{"formula": "Ca2 K3 Np1 O6", "sg": "C2/m", "xc": "r2SCAN+U", "mean Bader basin volume (K) [Å³]": 18.7, "mean Bader basin volume (Ca) [Å³]": 12.1, "mean Bader basin volume (Np) [Å³]": 15.4, "mean Bader basin volume (O) [Å³]": 16.2}
{"formula": "C15 ScIr2", "sg": "Fd-3m", "xc": "DFT (r2SCAN)", "mean Bader charge (Sc) [e]": 1.68, "mean Bader charge (Ir) [e]": -0.84}
{"formula": "LaIr2O6", "sg": "P-31m", "xc": "r2SCAN shifted to the HSE06 gap", "calculated onset above band gap [eV]": 0.13, "onset of direct absorption at 10 per μm [eV]": 0.95, "efficiency of an ideal solar cell 0.5 μm thick by direct absorption [%]": 20.7}
{"formula": "B2 O6 Sr2 V1", "sg": "R-3m", "xc": "r2SCAN+U shifted to the HSE06 gap", "refractive index at 589 nm (across c)": 1.85, "refractive index at 589 nm (along c)": 1.76}
{"formula": "Cs2 Cu2 S4 U1", "sg": "C2/m", "xc": "r2SCAN+rVV10", "mean Bader charge (Cs) [e]": 0.78, "mean Bader charge (Cu) [e]": 0.48, "mean Bader charge (U) [e]": 2.04, "mean Bader charge (S) [e]": -1.14}
{"formula": "RbLi2InCl6", "sg": "R-3", "xc": "r2SCAN+rVV10", "mean Bader charge (Rb) [e]": 0.89, "mean Bader charge (Li) [e]": 0.91, "mean Bader charge (In) [e]": 1.75, "mean Bader charge (Cl) [e]": -0.74}
{"formula": "Au1 Rb1 Se2", "sg": "P4/mbm", "xc": "r2SCAN+rVV10 shifted to the HSE06 gap", "refractive index at long wavelengths": 2.69, "electronic permittivity": 7.22, "refractive index at 589 nm": 3.33, "birefringence at long wavelengths": 0.783, "birefringence at 589 nm": 1.422, "onset of direct absorption at 1 per μm [eV]": 2.19}
{"formula": "BaSbTeO6", "sg": "P312", "xc": "DFT (r2SCAN)", "formation energy [eV/atom]": -1.7}
{"formula": "O5 P1 W1", "sg": "C2/c", "xc": "r2SCAN+U", "volume [Å³/atom]": 12, "lab value": "O5 P1 W1 (Pna21): volume 13.67 Å³/atom (diffraction)"}
{"formula": "Ag2 P2 S11 Ti2", "sg": "Pnma", "xc": "r2SCAN+rVV10", "mean Bader basin volume (Ag) [Å³]": 20.8, "mean Bader basin volume (Ti) [Å³]": 9.0, "mean Bader basin volume (P) [Å³]": 10.1, "mean Bader basin volume (S) [Å³]": 24.5}
{"formula": "O4 Pu1 Rb2 Y1", "sg": "P2/m", "xc": "DFT (r2SCAN)", "calculated least direct gap [eV]": 0.83, "calculated band gap with spin-orbit coupling [eV]": 0.57}
{"formula": "Br2 Ce2 O1 S1", "sg": "Pmc2_1", "xc": "r2SCAN+rVV10", "cohesive energy [eV/atom]": 5.62, "density [g/cm³]": 5.19}